Computed values

At the DFT (r2SCAN) level, WRu5Si4 in P4/mmm shows a volume per atom of 12.8 Å³ per atom. At the hybrid DFT (HSE06) level, Na2NiPd2Se4 (sodium nickel palladium selenide) in Fmmm shows a volume per atom of 22.7 Å³ per atom. At the MACE-MPA-0 (machine-learned potential) level, Hf3Ru6In2Ga intermetallic in Immm shows a volume per atom of 16.4 Å³ per atom. According to DFT (r2SCAN), Hf2TiNbN (hafnium titanium niobium nitride) in P4/mmm has a volume per atom of 16.5 Å³ per atom. According to SevenNet-l3i5 (machine-learned potential), CoMo3 intermetallic in Immm (under uniaxial strain of -0.5% in the [001] direction) has a volume per atom of 14.7 Å³ per atom. At the PET-OMat-S+D3(BJ) (machine-learned potential) level, MgZnSeS in Pna21 shows a volume per atom of 22.5 Å³ per atom. At the PET-OMat-S (machine-learned potential) level, Ti2PtNiGe2 (titanium platinum nickel germanide) in P-4m2 shows a volume per atom of 16.6 Å³ per atom. At the PET-OMAD-S+D3(BJ) (machine-learned potential) level, GaAl2P3 (gallium aluminum phosphide) in P3m1 (under uniaxial strain of -1.6% in the [0001] direction) shows a volume per atom of 19.7 Å³ per atom. At the WC level, TiCr2SiC4 in P3m1 shows a volume per atom of 10.8 Å³ per atom. According to r2SCAN+rVV10+SOC, TaNb3 intermetallic in P4/nmm has a volume per atom of 17.9 Å³ per atom. According to revTPSS, Rb3OI in Pm-3m has a volume per atom of 35.7 Å³ per atom. At the DFT (LDA) level, VCrNi8 intermetallic in P4/m shows a volume per atom of 10.2 Å³ per atom. According to PBEsol+D3, monoclinic nitrogen dioxide has a volume per atom of 12.0 Å³ per atom. Measurements on it find a volume of 13.54 Å³/atom (228 K, diffraction). According to hybrid DFT (HSE06), Sn5Si2C in P3m1 (under 8 GPa pressure) has a volume per atom of 23.4 Å³ per atom. At the GFN1-xTB (tight binding) level, InGa2P3 in I-4m2 (at 2 GPa) shows a volume per atom of 22.8 Å³ per atom. According to DFT-PBEsol, Ca2HgNSb in P4/mmm has a volume per atom of 21.2 Å³ per atom. At the mBEEF level, KLaTi2O6 (potassium lanthanum titanium oxide) in P4/mmm shows a volume per atom of 12.0 Å³ per atom. At the PET-OMat-S (machine-learned potential) level, CdZn3Se2Te2 in R3m (under uniaxial strain of +2.25% in the [11-20] direction) shows a volume per atom of 28.4 Å³ per atom. According to r2SCAN+D4, moissanite-6H (silicon carbide) has a volume per atom of 10.3 Å³ per atom. As measured, it has a volume of 10.36 Å³/atom (6-layer polytype, diffraction). According to DFT-PBEsol, BaLaPd6Au4 intermetallic in Immm has a volume per atom of 19.4 Å³ per atom. At the MACE-MPA-0 (machine-learned potential) level, K2AcLuSe4 (potassium actinium lutetium selenide) in P2/m shows a volume per atom of 31.9 Å³ per atom. According to DFT (r2SCAN), InAl4P3As2 in Imm2 (biaxial ε∥ = -3.6%, (001) plane) has a volume per atom of 21.6 Å³ per atom. At the DFT-PBEsol level, MgHfNiPd intermetallic in Cmm2 shows a volume per atom of 16.1 Å³ per atom. According to DFT (LDA), α-tin monosulfide (remark: doubtful: it relaxed to a cell whose proportions differ from the given one's by over 8%) has a volume per atom of 22.9 Å³ per atom. Experimentally, SnS (Pnma) has a volume of 24.19 Å³/atom (diffraction).